DFT results

Au9 In1 Sn2 (No. 3), (001)-plane biaxial strain: +2.4%
functional: r2SCAN
volume: 19 Å³/atom

α-quartz GeO2 (No. 154)
functional: PET-MAD-S 1.6 (machine-learned potential)
volume: 14 Å³/atom
measured: volume = 13.53 Å³/atom (diffraction)

Cd2 Hf1 O6 Sn1 (No. 87)
functional: SevenNet-0 (machine-learned potential)
formation energy from the elements: -1.9 eV/atom

PtCuAl2 (P-3m1)
functional: PBEsol
mean density of states in a window of roughly ±0.2 eV centred on EF: 0.397 states/eV per atom
⟨vF⟩: 8.584 10⁵ m/s

C2 Si1 Sn1 (No. 115), (110)-plane biaxial strain: -3%
functional: MACE-MPA-0 (machine-learned potential)
volume: 13 Å³/atom

Al1 C2 Cr4 Ga1 (No. 187)
functional: SCAN
remark: doubtful: it includes the strain energy of another functional's geometry
formation energy from the elements: -0.2 eV/atom

cubic CsSnBr3 (No. 221)
functional: LDA
volume: 37 Å³/atom

In1 Sb1 Se1 Te2, 2D sheet, at the lattice parameters of BiSbSeTe2
functional: PBE
remark: doubtful
CBM depth below vacuum: 4.9 eV

Al2 Pt1 Ti1 (No. 26)
functional: PBEsol
lattice parameter a: 4.483 Å
b lattice parameter: 5.501 Å
unit-cell parameter c: 4.891 Å
density ρ: 8.176 g/cm3
nearest-neighbor distance averaged over all atoms: 2.662 Å

PbSnF4 (C2221), +2% biaxial strain in the (010) plane
functional: r2SCAN
total energy per atom referenced to zero strain: 2.390 meV per atom
half-trace of the in-plane stress tensor (compression negative): 1.542 GPa

CuAu-ordered Ga2PAs (No. 115), (001)-plane biaxial strain: -3%
functional: PBE
volume: 22 Å³/atom

C2 V1 W1 (No. 187), +6.75% shear deformation between [1-100] and [0001]
functional: PBEsol
nearest-neighbor distance averaged over all atoms: 2.036 Å
smallest first-neighbour distance of vanadium: 2.035 Å
longest V–X distance (X = first-shell neighbor): 2.082 Å

Br1 Cl2 Cu3 (No. 71)
functional: revPBE
remark: without LO-TO splitting
ω_max(Γ): 153 cm⁻¹

TiSiO4 (Cmmm), +1.5% biaxial strain in the (001) plane
functional: PET-MAD-S 1.6+D3(BJ) (machine-learned potential)
total energy per atom referenced to zero strain: 5.620 meV per atom
half-trace of the in-plane stress tensor (compression negative): 6.434 GPa

Mo1 Nb1 S4 (No. 164), (0001)-plane biaxial strain: +0.8%
functional: LDA
remark: doubtful: the average over energy may be far from the value at the Fermi level itself, and can even change the other way
mean density of states in a window of roughly ±0.4 eV centred on EF: 0.358 states/eV per atom

CdSnO3 (R32), +1% biaxial strain in the (11-20) plane
functional: PBE
lattice parameter a: 5.681 Å
unit-cell parameter c: 14.78 Å
density ρ: 6.804 g/cm3
nearest-neighbor distance averaged over all atoms: 2.140 Å
smallest first-neighbour distance of cadmium: 2.225 Å
longest Cd–X distance (X = first-shell neighbor): 2.554 Å
measured: unstrained CdSnO3 (perovskite type, Pnma): density = 7.615 g/cm³ (X-ray cell volume)

Mn6AlIn (Pm-3)
functional: PBE
density ρ: 7.847 g/cm3
nearest-neighbor distance averaged over all atoms: 2.255 Å
lattice parameter a: 4.638 Å
mean distance d_avg of the 14 nearest atoms from the Mn site: 2.697 Å

MoReTe4 (P-6m2), at 3 GPa
functional: rVV10
remark: doubtful: the k-mesh, or the interpolation on it, may be too coarse
density of states at the Fermi level: 0.642 states/eV per atom
spin polarisation of the electronic states near the Fermi level: 29.93 %

HfTiO4 (P-421m)
functional: r2SCAN
remark: doubtful
effective mass of electrons: 3.92 m_e

Hg1 O3 Ti1 (No. 74)
functional: PBEsol
formation energy from the elements: -1.9 eV/atom

Al4 Mg1 O8 Zn1 (No. 216)
functional: PBEsol
calculated bandgap: 4.4 eV

H1 Li1 (No. 225)
functional: PBEsol
remark: without LO-TO splitting
ω_max(Γ): 629 cm⁻¹
measured: highest zone-centre phonon = 592.4 cm⁻¹

shandite Ni3Pb2S2, (0001)-plane biaxial strain: -1%
functional: PET-OMat-S (machine-learned potential)
total energy per atom referenced to zero strain: 1.184 meV per atom
half-trace of the in-plane stress tensor (compression negative): -1.076 GPa

Mg3Cd5O8 (P3m1)
functional: mBJ
directionally averaged hole effective mass (harmonic mean): 1.467 m_e

Al1 As3 In3 P1 (No. 160), (0001)-plane biaxial strain: -0.75%
functional: LDA
effective mass of electrons: 0.03 m_e

Cu1 Fe1 Mn4 O8 (No. 216)
functional: PBEsol
lattice parameter a: 8.158 Å
density ρ: 5.716 g/cm3
nearest-neighbor distance averaged over all atoms: 1.932 Å

Co4HfZrSi4 (P4/mmm), +1.2% uniaxial strain along [110]
functional: r2SCAN
lattice parameter a: 3.728 Å
unit-cell parameter c: 9.531 Å
density ρ: 7.745 g/cm3
nearest-neighbor distance averaged over all atoms: 2.351 Å
smallest first-neighbour distance of hafnium: 2.864 Å
longest Hf–X distance (X = first-shell neighbor): 3.010 Å

As3 Ga4 Sb1 (No. 215), at the lattice parameters of In4SbAs3
functional: PBEsol
remark: doubtful: the k-mesh, or the interpolation on it, may be too coarse
longitudinal sound velocity vl (polycrystalline): 3.441 km s⁻¹
polycrystalline transverse sound velocity: 2.356 km s⁻¹
elastic Debye temperature θD: 246.4 K

As1 In3 P2 (No. 119)
functional: GFN1-xTB (tight binding)
remark: without LO-TO splitting
ω_max(Γ): 339 cm⁻¹

Bi2 Ga1 In1 S6 (No. 187)
functional: GLLB-SC
effective mass of electrons: 0.39 m_e

Al3 Ga1 Ti4 (No. 47), +1.5% biaxial (010) strain at constant perpendicular cell length
functional: PBE
nearest-neighbor distance averaged over all atoms: 2.818 Å
smallest first-neighbour distance of gallium: 2.819 Å
longest Ga–X distance (X = first-shell neighbor): 2.867 Å

Hg3 S3 Se2 Te1 Zn3 (No. 157)
functional: PET-OMAD-S (machine-learned potential)
volume: 25 Å³/atom